Simulation summary

compound & symmetry & system & theory & remark & result & expt. \\
\hline
LaYO2Te & I4mm & (100) surface, 8.0 Å film & r2SCAN & - & mean nearest-neighbour distance 2.398 angstrom; slab thickness d between the centres of the outermost atoms 8.292 angstrom; shortest nearest-neighbor distance 2.143 angstrom & - \\
SrPt2InSb & P21/m & - & OFR2 & doubtful: it includes the strain energy of another functional's geometry & enthalpy of formation -0.81 eV atom⁻¹ & - \\
La2Ru3RhGe4 & P-4m2 & La_i^0 center, 30-atom cell & PBEsol & - & density of states N(E) averaged over approximately EF ± 0.4 eV 0.467 states/eV per atom & - \\
CaLa2Ir & - & (11-20) film, about 8 Å thick (on the ordered crystal's own axes) & PBEsol & - & lattice constant a 7.164 angstrom; cell length b 9.963 angstrom; mean nearest-neighbour distance 2.982 angstrom; height difference Δz between the highest and lowest atoms 6.105 angstrom & - \\
Fe2Co3Ge & P-3m1 & - & PBEsol+DMFT & - & largest screened d-shell local moment in the paramagnetic phase 2.556 μ_B; maximum instantaneous local moment of a d shell 2.765 μ_B & - \\
Ru5Ni2 (11-20) surface & R-3m & 6.6 Å film & HSE06 & - & density of states N(E) averaged over approximately EF ± 0.2 eV 0.832 states/eV per atom & - \\
radium oxide (RaO) & - & film with its surfaces parallel to the (11-20) planes, about 12 Å thick, with Sr for the outermost Ra & HSEsol+SOC & - & E_vac − E_CBM 0.69 eV & - \\
MgYAuCu & F-43m & Ni_Au center, 1 in 8 & HSE06 & - & density of states N(E) averaged over approximately EF ± 0.4 eV 0.540 states/eV per atom & - \\
Hf3NbAl2C2 & P3m1 & C_Al^0 center (next to 6 Al and 6 Hf), 32-atom cell & HSE06 & - & density of states N(E) averaged over approximately EF ± 0.4 eV 0.266 states/eV per atom & - \\
HfPd4Zn5 (1 1 0) surface & P4/mmm & 6.5 Å film & HSE06 & doubtful: it includes the strain energy of another functional's geometry & surface energy γ 1.32 J/m² & - \\
D024 TiPd3 & P63/mmc & Mo substituting for Ti (site 2 of 2), 1 in 12 & rev-vdW-DF2 & - & density of states N(E) averaged over approximately EF ± 0.4 eV 0.638 states/eV per atom & - \\
ZrTi5C6 & C2/m & P_C center (site 1 of 2), 1 in 18 & rev-vdW-DF2 & doubtful: it includes the strain energy of another functional's geometry & ΔE_sub 0.71 eV & - \\
BaAgCuSb2 & - & film with its surfaces parallel to the (100) planes, about 7 Å thick (on the ordered crystal's own axes), with Li for the outermost Cu & r2SCAN & - & density of states N(E) averaged over approximately EF ± 0.2 eV 0.389 states/eV per atom & - \\
La4In3 (11-20) surface & R-3 & 14.6 Å film & PBEsol & - & surface energy γ 0.86 J/m² & - \\
Y3Cu4Si2 (1 1 0) surface & C2/m & 7.6 Å film & r2SCAN+SOC & - & surface energy γ 1.71 J/m² & - \\
MoAlN2 & P3m1 & C_N center (next to 3 Al and 1 Mo), 25% C & r2SCAN & - & density of states N(E) averaged over approximately EF ± 0.4 eV 0.420 states/eV per atom & - \\
IrRhZnSn (1 1 0) surface & F-43m & 4.4 Å film & r2SCAN & doubtful & density of states N(E) averaged over approximately EF ± 0.2 eV 0.607 states/eV per atom & - \\
δ-Al3Ni2 & P-3m1 & Cu substituting for Ni, 1 in 18 & mBEEF & - & density of states N(E) averaged over approximately EF ± 0.4 eV 0.259 states/eV per atom & - \\
cobalt monogermanide (CoGe) & Pnma & - & PBEsol & - & calculated energy band gap 0.00 eV & CoGe (P213): band gap 0 eV (metallic, no gap) \\
Mo2S3Se & Pmc21 & sheet, 3 layers & LDA & doubtful & ionization potential 5.84 eV & - \\
Ti3SiGe2 & P63/mmc & Mn substituting for Ti (next to 6 Ge), 1 in 18 & HSE06 & - & density of states N(E) averaged over approximately EF ± 0.4 eV 0.255 states/eV per atom; spin polarisation near the Fermi level 6.43 %; total magnetic moment per cell 3.136 μ_B; maximum spin magnetic moment on a single atom 3.771 μ_B & - \\
Bi6S11I & Cm & far pair & rVV10 & - & pair interaction energy E_int (negative values indicate attraction) -0.459 eV & - \\
La4Si2Sb & I-42d & Cu_Si center, 1 in 8 & TM & - & density of states N(E) averaged over approximately EF ± 0.4 eV 0.769 states/eV per atom & - \\
Mg2Zn5O7 & Cm & neutral O vacancy (site 5 of 7), 28-atom cell & HSE06 & - & mean outward NN displacement Δr around the defect -0.152 angstrom; largest displacement of a host atom 0.167 angstrom & - \\